{"compound": "rhombohedral Li4Fe3CoO8", "space_group": "R-3m", "system": "+1% uniaxial strain along [0001], other dimensions held", "method": "PBEsol", "spin polarization ratio near the Fermi energy [%]": 0.84, "maximum spin magnetic moment on a single atom [μB]": 3.603}
{"compound": "alpha-GeTe", "system": "at 1.5 GPa", "method": "LDA", "atomic volume [Å3/atom]": 25.3, "experimental value": "GeTe (Fm-3m) at ambient pressure: volume = 27.27 Å³/atom (diffraction)"}
{"compound": "orthorhombic ScInTe2H2", "space_group": "Pmm2", "method": "SevenNet-l3i5 (machine-learned potential)", "remark": "doubtful: it relaxed to a cell whose proportions differ from the given one's by over 8%", "lowest optical phonon frequency at Γ (imaginary shown as negative) [cm^-1]": 22.29}
{"compound": "orthorhombic BaSrZrTiO6", "space_group": "Pmm2", "method": "TPSS", "heat of formation [eV/atom]": -3.27}
{"compound": "hexagonal IrCo", "space_group": "P63/mmc", "method": "rSCAN", "remark": "not the ground state", "theoretical E_gap [eV]": 0.00}
{"compound": "tetragonal Fe2CoNi", "space_group": "P4/mmm", "method": "PBE", "net magnetization [Bohr magnetons per atom]": 1.94}
{"compound": "SiO2", "space_group": "Ima2", "system": "+1.6% biaxial strain in the (001) plane, other dimensions held", "method": "WC", "me* [mₑ]": 0.61, "experimental value": "SiO2 (amorphous): electron mass = 0.5 m_e (film, tunnelling effective mass, thermally grown thin oxide, Fowler-Nordheim tunnelling)"}
{"compound": "trigonal TaNbS3Se", "space_group": "P3m1", "system": "+1.6% biaxial strain in the (0001) plane, other dimensions held", "method": "optB88-vdW", "DOS within ~0.2 eV of EF [states/eV per atom]": 0.876}
{"compound": "TlVO3", "space_group": "Pbcm", "method": "PBEsol", "atomic volume [Å3/atom]": 16.3}
{"compound": "cubic Sr2SnPbO6", "space_group": "Fm-3m", "method": "LAK", "hole eff. mass (directional harmonic avg.) [mₑ]": 1.121}
{"compound": "rhombohedral Cd4ZnS3Se2", "space_group": "R3m", "system": "+2.4% biaxial strain in the (0001) plane", "method": "MACE-MPA-0 (machine-learned potential)", "atomic volume [Å3/atom]": 27.4}
{"compound": "trigonal WMoN2", "space_group": "P-3m1", "system": "-2% biaxial strain in the (0001) plane", "method": "PBEsol", "Fermi-surface average of vF [10⁵ m/s]": 7.187}